formula	symmetry	theory	remark	volume [Å³ per atom]	measured
CoIr4Y	Cmmm	MACE-MPA-0 (machine-learned potential)	-	17	-
Y3In3Se2S4	P1	PET-OMat-S (machine-learned potential)	doubtful: the cells may differ in a second way, such as a distortion that only some of them made, so their differences needn't come from the stated change	28	-
ST12 Ge	-	r2SCAN meta-GGA	-	21	volume 20.45 Å³/atom (diffraction)
AgCaGaMgSe4	I-4	HSE06 hybrid DFT	-	28	-